| Compound | Symmetry | Case | Method | Remark | Result | lab value |
|---|---|---|---|---|---|---|
| LuTaO4 | I41/a | on the lattice of LuVO4 | DFT-PBEsol | - | static dielectric constant 34 | unstrained LuTaO4 (M'-type fergusonite, P2/a, P2/c): static permittivity = 16.2 (ceramic, 300 K, infrared reflectivity fit) |
| MgSi2O5 | Cmcm | - | DFT-PBEsol | doubtful: two programs disagree under PBEsol | incompressibility 173 GPa | - |
| Ga2CuAuO4 | P-6m2 | - | DFT-r2SCAN | - | a-axis lattice constant 2.986 Å; lattice parameter c 11.88 Å; ρ 8.402 g/cm3; mean NN distance 1.949 Å | - |
| RhRbF6 | R-3m | - | SCAN+rVV10 | - | magnetic moment per atom 0.2 μB per atom | - |
| β-gallium(II) sulfide | - | sheared by +3.38% between the [1-100] and [11-20] axes | rVV10 | - | computed band gap 1.1 eV | unstrained GaS (P63/mmc): band gap = 2.5 eV |
| Y2NBi | P4/nmm | ε_biax = +2% in the (110) plane, all other strains zero | DFT-PBEsol | - | lowest q = 0 optical phonon frequency ν_opt (minus sign if imaginary) 46.79 cm⁻¹ | - |
| Zn3AgCa2 | R-3m | - | DFT-HSE06 | - | computed band gap 0.0 eV | - |
| CaSrBa2Se4 | P2/m | - | DFT-PBEsol | - | lowest q = 0 optical phonon frequency ν_opt (minus sign if imaginary) 57.79 cm⁻¹; orientationally averaged electronic relative permittivity ε_r,∞ 5.638; long-wavelength refractive index n_∞ averaged over polarisation directions 2.374 | - |
| Sn4PtPd | P4/mmm | - | HISS+SOC | - | computed band gap 0.0 eV | - |
| Pd4AgAu3 | R-3m | - | SevenNet-l3i5 (machine-learned potential) | - | average volume per atom 17 A^3/atom | - |
| Ge2BiGaSe5 | Cm | - | PET-OMat-S (machine-learned potential) | - | E_f -0.3 eV atom⁻¹ | - |
| TlPbRbBr6 | P312 | -0.75% equibiaxial strain in (11-20) | GW (G0W0 from r²SCAN) | - | computed band gap 3.4 eV | - |
| TlRbSe | R3m | - | r²SCAN+D3(BJ)-ATM | without LO-TO splitting | highest phonon wavenumber at q = 0 (without LO–TO splitting) 134 cm⁻¹ | - |
| Zn2CuMg | I-4m2 | - | WC | - | density of states within about 0.2 eV of the Fermi energy 0.247 states/eV per atom; ⟨v_F⟩ 11.30 10⁵ m/s | - |
| Ga5N4As | I-4m2 | - | DFT (LDA) | doubtful: it includes the strain energy of another functional's geometry | E_f -0.6 eV atom⁻¹ | - |
| In2BP3 | I-4m2 | -1.2% equibiaxial strain in (001) | AM05 | - | energy relative to the unstrained structure 2.383 meV per atom; mean biaxial stress (tension positive) -1.573 GPa | - |